Simulation summary

We ran r2SCAN meta-GGA on Tm3O4F in R-3m (remark: 4f levels left out) and found that its calculated energy gap is 5.11 eV.
When Cu6MnTaS8 in P-4m2 is calculated with HSE06 hybrid DFT, the calculated energy gap is 0.95 eV.
We ran HSE06 hybrid DFT on AuGaTe₂ in I-42d, no. 122 and found that its calculated energy gap is 0.28 eV.
When monazite-type yttrium phosphate is calculated with an optimally tuned hybrid with spin-orbit coupling, the calculated energy gap is 9.20 eV. Measurements on YPO4 (I41/amd) find an optical gap of 8.55 eV (powder, 7 K, exciton peak in VUV luminescence excitation spectrum).